Within r2SCAN meta-GGA, AgBSe2 [I-42d, No. 122] is found to have a volume of 19.1 A^3/atom.

Within r2SCAN meta-GGA, Mg3Zn12SnSe16 [I-4m2, No. 119] is found to have an ε∞ (r2SCAN) of 6.29.

Within r2SCAN meta-GGA, the (11-1) surface of La4Mg3O9 [Cc] is found to have a specific surface energy of 0.98 J/m2.

FeO (iron monoxide) [I4/mmm, No. 139] was studied in r2SCAN+U, where its E_f equals -1.42 eV per atom. As measured, FeO (Fm-3m) has a formation enthalpy of -272 kJ/mol (powder, tabulated thermochemical value).

Within r2SCAN meta-GGA, the (100) LaPd2Ge surface [Pnma, No. 62] is found to have a specific surface energy of 1.14 J/m2.

The (100) surface of rock-salt MnO [Fm-3m] was studied in r2SCAN+U, where its H2O adsorption energy at a metal or metalloid cation site equals -0.53 eV, its CO adsorption energy at a metal or metalloid cation site equals -0.26 eV and its adsorption energy difference (CO minus H2O) at a metal or metalloid cation site equals 0.27 eV.

the (10-10) Dy3Hg5In surface [P6_3/mcm, No. 193] was studied in r2SCAN meta-GGA, where its ΔE_ads of undissociated H2 at the r²SCAN level equals -0.23 eV.

Within r2SCAN meta-GGA, KCoN [Pnma] (no spin) is found to have a volume of 18.1 A^3/atom.